Task: estimate the r2SCAN result for CaGa<sub>4</sub>O<sub>7</sub> (space group C2/c, monoclinic) (under uniaxial strain of +1.5% in the [010] direction, other dimensions fixed).
Answer: theoretical electronic band gap 3.15 eV

Task: estimate the HSE06 result for Hg<sub>4</sub>SnSe<sub>5</sub> (space group R-3m, rhombohedral).
Answer: theoretical electronic band gap 0.00 eV

Task: estimate the HSE06 result for Rb<sub>4</sub>AuI<sub>2</sub>Cl (space group P-1, triclinic).
Answer: theoretical electronic band gap 3.75 eV

Q: What does LDA give for NbW<sub>2</sub>Mo<sub>4</sub> (space group C2/m, monoclinic)?
A: The theoretical electronic band gap is 0.00 eV.

Q: What does SOGGA give for Fe<sub>2</sub>Pd<sub>2</sub>Ni<sub>3</sub> (space group C2/m, monoclinic)?
A: The theoretical electronic band gap is 0.00 eV.

Q: What does evGW0@r2SCAN give for Ca<sub>2</sub>OsBiO<sub>6</sub> (space group R-3, rhombohedral)?
A: The theoretical electronic band gap is 1.37 eV.

Task: estimate the B3LYP result for KSrSiO<sub>3</sub>F (space group P-6m2, hexagonal).
Answer: theoretical electronic band gap 4.85 eV

Q: What does HSE06 give for Au<sub>2</sub>Al<sub>3</sub>Zn (space group Pn-3m, cubic)?
A: The theoretical electronic band gap is 0.00 eV.

Q: What does HSE06 give for Cd<sub>2</sub>Pb<sub>3</sub>S<sub>3</sub>Se<sub>2</sub> (space group Imm2, orthorhombic) (fixed Cd<sub>2</sub>Hg<sub>3</sub>S<sub>3</sub>Se<sub>2</sub> cell)?
A: The theoretical electronic band gap is 0.98 eV.

Experimentally, unstrained Cu2CdSnSe4 (I-42m) has a band gap of 0.98 eV.
Task: estimate the PBEsol result for stannite Cu2CdSnSe4 (space group I-42m) (+6.75% shear strain between [100] and [001]).
Answer: theoretical electronic band gap 0.00 eV

Task: estimate the HSE06 result for PtNi<sub>2</sub>CuAl<sub>4</sub> (space group P4mm, tetragonal).
Answer: theoretical electronic band gap 0.00 eV

Task: estimate the PBEsol+SOC result for Sr<sub>2</sub>RhMnN (space group P4/mmm, tetragonal).
Answer: theoretical electronic band gap 0.00 eV

Task: estimate the PBEsol result for γ′-TaCo<sub>3</sub>.
Answer: theoretical electronic band gap 0.00 eV

Q: What does HSE06+D3(BJ) give for C<sub>4</sub>H<sub>8</sub>N<sub>2</sub>OS (space group P2<sub>1</sub>/c, monoclinic) (at p = 2 GPa)?
A: The theoretical electronic band gap is 3.98 eV.

Task: estimate the vdW-DF2 result for scheelite-type strontium molybdate (space group I4<sub>1</sub>/a, tetragonal).
Answer: theoretical electronic band gap 3.48 eV

Q: What does GW (G0W0@r2SCAN) give for Cs2PbTe2 (space group Ibam) (-2.4% biaxial strain in the (001) plane)?
A: The theoretical electronic band gap is 2.62 eV.